Calculated properties

## BaRh$_{2}$Ga$_{2}$ in No. 139
DFT (r2SCAN) results
red-green coordinate a* minus yellow-blue coordinate b*: 5.5

## Y2Ge in Cmcm
DFT (PBEsol) results
modulus of rigidity (G): 34 GPa
Young's modulus (Y): 87 GPa

## gamma-Cu$_{3}$SbS$_{3}$
r2SCAN+rVV10 results
E$_{form}$: -0.3 eV/atom
measured: Cu3SbS3 (P21/c): formation enthalpy = -219 kJ/mol (powder, 298 K, EMF with a Cu+ solid electrolyte)

## Sc$_{3}$GeTe$_{2}$ in No. 70
DFT (r2SCAN) results
K$_{0}$: 70 GPa

## Ti6C3O2 in C2/m, (10-1) surface
DFT (r2SCAN) results
surface energy γ: 1.8 J/m2

## Ho$_{2}$Pt$_{2}$Cd$_{3}$ in No. 65
DFT (r2SCAN) results
modulus of rigidity (G): 25 GPa
Young's modulus (Y): 68 GPa

## FeAl$_{3}$ in No. 136
hybrid DFT (HSE06) results
calculated band gap: 0.7 eV

## ZnBe$_{2}$Te$_{3}$ in No. 44
hybrid DFT (HSE06) results
calculated smallest direct gap: 2.94 eV

## Nb2O2(Se2O5)(SeO3)2 in P1
r2SCAN+rVV10 results
K$_{0}$: 43 GPa

## K$_{2}$PdF$_{5}$ in No. 123
HSE06 with independent particles results
V$_{d}$ (HSE06 bands): 2.4
electronic contribution to the relative permittivity from HSE06 bands at the independent-particle level: 2.74
HSE06 absorption coefficient at 193 nm: 35.45 per μm

## Sr$_{4}$BiNTe in No. 129, temperature: 600, bands: hse06, carriers: holes, doping: 19
AMSET without the carriers' screening of phonons (r2SCAN's bands fitted to HSE06's, with spin-orbit coupling) results
Seebeck coefficient calculated with AMSET at 600 K and a hole concentration of 10¹⁹ cm⁻³: 367 μV K⁻¹
(S²σ)_max for hole doping (AMSET, T = 600 K): 5.1 μW/(cm K²)
doping-optimised p-type AMSET power factor along the most favourable axis at 600 K: 6.7 μW/(cm K²)
AMSET p-type PF_best/PF_worst at 600 K and the optimal doping for the best axis: 3.1
p-type zT_max at 600 K for an assumed κ$_{lat}$: 0.23

## Nd$_{2}$Zn$_{2}$Ga$_{3}$ in No. 63
anisotropic Eliashberg theory in PBEsol results
T$_{c}$ obtained by solving the anisotropic Eliashberg equations: 0.4 K

## Rb$_{2}$Zn$_{3}$SiP$_{4}$ in No. 21
r2SCAN+rVV10 results
a-axis lattice thermal conductivity at room temperature (r2SCAN, phonon BTE): 2.26 W/mK
BTE-calculated b-direction phonon thermal conductivity κ$_{ph}$ at room temperature in r2SCAN: 1.30 W/mK
c-axis κ$_{lat}$ at room temperature from first-principles Boltzmann transport (r²SCAN): 2.24 W/mK
thermal-conductivity-weighted median phonon mean free path at room temperature from r2SCAN BTE calculations: 19.7 nm
isotropic average of the lattice thermal conductivity tensor at room temperature without isotopic disorder (phonon Boltzmann equation, r2SCAN meta-GGA): 1.96 W/mK
proportion of heat-carrying phonon scattering due to four-phonon interactions in an r2SCAN BTE calculation at room temperature: 13.9 %

## CaZrGeO$_{5}$ in No. 2
hybrid DFT (HSE06) results
calculated smallest direct gap: 5.68 eV

## Ba$_{4}$UN$_{4}$ in No. 5
r2SCAN with the gap of HSE06, with independent particles results
k$_{film}$(193 nm): 1.42
refractive index n of the film at 193 nm: 1.77

## Ra$_{2}$Ta$_{2}$O$_{7}$ in No. 63
r2SCANh results
E$_{form}$: -3.2 eV/atom

## ScZrN$_{2}$ in No. 166
anisotropic Eliashberg theory in r2SCAN results
anisotropic Eliashberg Tc with the r2SCAN functional (incl. SOC correction, if any): 4.1 K

## Ba$_{4}$Ta$_{25}$O$_{40}$ (001) surface in No. 10
DFT (r2SCAN) results
surface energy γ: 0.8 J/m2

## Ca$_{5}$Au$_{2}$ in No. 15
r2SCAN+rVV10, for the best-conducting or the mean polarisation results
lowest plasmon energy (best-conducting or mean polarization): 3.87 eV

## PbCu$_{2}$O$_{2}$ in No. 15
DD-RSH-CAM with spin-orbit coupling results
calculated bandgap difference (lowest direct − fundamental, DD-RSH-CAM): 0.16 eV

## Sc7BCl12 in R3, no spin
DFT (r2SCAN) results
E$_{form}$: -2.1 eV/atom

## Li$_{2}$Cd$_{2}$O$_{3}$ in No. 12
DFT (r2SCAN) results
E$_{form}$: -1.5 eV/atom

## Ba2CoSi2O7 in P-421m
r2SCAN+U, with HSE06's ε∞ results
highest zone-centre vibrational frequency including the LO shift: 1050 cm^-1

## Ti$_{4}$TaC$_{4}$ in No. 12
Meep, on r2SCAN results
wire-grid polarizer extinction ratio at 365 nm: 31.5 dB
TM transmittance of the wire-grid polarizer at 365 nm: 65 %